Calculated properties

[rVV10] GeS (germanium monosulfide) (R-3m) (remark: doubtful: it relaxed to a cell whose proportions differ from the given one's by over 8%): cell volume per atom = 22.7 Å³ per atom; vs measured: GeS (Pnma): volume 20.48 Å³/atom (diffraction)
[BEEF-vdW] V5RuGa2 (P-4m2): cell volume per atom = 13.6 Å³ per atom
[PET-OMat-S (machine-learned potential)] Y2ScN2 (Cm): cell volume per atom = 17.1 Å³ per atom
[LDA] Ba2SeS2 (C2/m): cell volume per atom = 29.0 Å³ per atom